{"compound": "orthorhombic NiVO3", "space_group": "Cmcm, #63", "method": "DFT (PBEsol)", "remark": "doubtful", "magnetic moment [Bohr magnetons per atom]": 0.2}
{"compound": "orthorhombic Nb2WVO8", "space_group": "Cmm2, #35", "system": "-1.5% biaxial strain parallel to (001)", "method": "DFT (LDA)", "magnetic moment [Bohr magnetons per atom]": 0.2}
{"compound": "Rb2YV5O15", "space_group": "Cmmm", "method": "PBE+U", "magnetic moment [Bohr magnetons per atom]": 0.0}
{"compound": "Fe4C", "space_group": "Pm-3m", "system": "spins ferromagnetic", "method": "DFT (LDA)", "remark": "doubtful", "magnetic moment [Bohr magnetons per atom]": 1.5}
{"compound": "cubic KEuHfCrO6", "space_group": "F-43m, #216", "method": "PBE+U", "magnetic moment [Bohr magnetons per atom]": 0.8}
{"compound": "CrNbO4", "space_group": "Pmn21", "method": "DFT (PBEsol)", "magnetic moment [Bohr magnetons per atom]": 0.5}
{"compound": "Rb3FeNi2F9", "space_group": "P63/mmc", "method": "PBE+U", "magnetic moment [Bohr magnetons per atom]": 0.0}
{"compound": "tetragonal SrRuO3", "space_group": "I4/mcm, #140", "system": "+1.5% axial strain along [100] at fixed cross-section", "method": "DFT (PBEsol)", "magnetic moment [Bohr magnetons per atom]": 0.3, "experiment": "unstrained SrRuO3 (GdFeO3-type orthorhombic perovskite, Pnma): saturation moment per atom = 0.32 μB (approximate)"}
{"compound": "trigonal TiMo3S5Te3", "space_group": "P3m1, #156", "method": "rev-vdW-DF2", "magnetic moment [Bohr magnetons per atom]": 0.0}
{"compound": "trigonal Cu6CrMn2F18", "space_group": "P-3m1, #164", "method": "PBE+U", "magnetic moment [Bohr magnetons per atom]": 0.3}
{"compound": "tetragonal Sr2VNbO6", "space_group": "P4/mmm, #123", "system": "-2.25% biaxial strain parallel to (001)", "method": "PBE+U", "magnetic moment [Bohr magnetons per atom]": 0.2}
{"compound": "tetragonal CoRhAl2", "space_group": "P4/mmm, #123", "system": "at the lattice parameters of CoNiAl2", "method": "AM05", "magnetic moment [Bohr magnetons per atom]": 0.0}
{"compound": "orthorhombic ZrWNi", "space_group": "Imma, #74", "system": "opposite spins on successive (001) layers", "method": "DFT (r2SCAN)", "magnetic moment [Bohr magnetons per atom]": 0.0}
{"compound": "orthorhombic VTaO2Se2", "space_group": "Cmmm, #65", "method": "hybrid DFT (HSE06)", "magnetic moment [Bohr magnetons per atom]": 0.0}
{"compound": "Rb2MnSe2", "space_group": "Ibam", "method": "DFT (LDA)", "magnetic moment [Bohr magnetons per atom]": 1.0}
{"compound": "CrWN2", "space_group": "P-6m2", "system": "-0.5% biaxial strain in the (0001) plane", "method": "DFT (PBE)", "magnetic moment [Bohr magnetons per atom]": 0.1}
{"compound": "TiAl", "space_group": "P-6m2", "method": "SCAN", "remark": "doubtful", "magnetic moment [Bohr magnetons per atom]": 0.3}
{"compound": "orthorhombic CoFe", "space_group": "Pmm2, #25", "method": "rSCAN", "magnetic moment [Bohr magnetons per atom]": 2.3, "experiment": "CoFe (CuZn type, Pm-3m): saturation moment per atom = 2.35 μB (0 K, ordered state)"}
{"compound": "VSe", "space_group": "Cmcm", "method": "WC", "magnetic moment [Bohr magnetons per atom]": 0.0}
{"compound": "Ni2Cl3Br", "space_group": "C2/m", "system": "+2% biaxial strain in the (001) plane", "method": "DFT (LDA)", "magnetic moment [Bohr magnetons per atom]": 0.7}
{"compound": "orthorhombic FeNiAl5", "space_group": "Amm2, #38", "method": "DFT (PBE)", "magnetic moment [Bohr magnetons per atom]": 0.0}
{"compound": "tetragonal CaFeO2", "space_group": "P4/mmm, #123", "method": "DFT (r2SCAN)", "magnetic moment [Bohr magnetons per atom]": 0.9}
{"compound": "tetrataenite (NiFe)", "system": "+0.8% [001] uniaxial strain", "method": "DFT (PBEsol)", "magnetic moment [Bohr magnetons per atom]": 1.6, "experiment": "unstrained NiFe (alloy, Fm-3m): saturation moment per atom = 1.64 μB (magnetic induction)"}
{"compound": "monoclinic Ba2NiOF5", "space_group": "C2/c, #15", "method": "PBE+U", "magnetic moment [Bohr magnetons per atom]": 0.1}
{"compound": "monoclinic Co2PtNi", "space_group": "C2/m, #12", "method": "SCAN", "magnetic moment [Bohr magnetons per atom]": 1.2}
{"compound": "hexagonal Ti3VO8", "space_group": "P6_3mc, #186", "method": "DFT (PBE)", "magnetic moment [Bohr magnetons per atom]": 0.1}
{"compound": "2H-VSe2", "method": "TPSS", "magnetic moment [Bohr magnetons per atom]": 0.3}
{"compound": "tetragonal IrCoAl2", "space_group": "P4/mmm, #123", "method": "DFT (PBE)", "magnetic moment [Bohr magnetons per atom]": 0.1}
{"compound": "orthorhombic Fe2Co3MnNi2", "space_group": "Pmmm, #47", "method": "rVV10", "magnetic moment [Bohr magnetons per atom]": 1.7}
{"compound": "tetragonal Bi2FeAlO6", "space_group": "P4/mmm, #123", "method": "optB86b-vdW", "remark": "doubtful", "magnetic moment [Bohr magnetons per atom]": 0.2}
{"compound": "Fe6AlSbN2", "space_group": "I-42m", "system": "on the lattice of Fe6AlAsN2", "method": "DFT (PBEsol)", "remark": "doubtful: the cell's symmetry or starting geometry may have kept it from a lower structure", "magnetic moment [Bohr magnetons per atom]": 0.2}
{"compound": "CoNi3", "space_group": "Cmmm", "method": "vdW-DF-cx", "magnetic moment [Bohr magnetons per atom]": 0.9, "experiment": "Co0.25Ni0.75 (alloy, Fm-3m): saturation moment per atom = 0.89 μB"}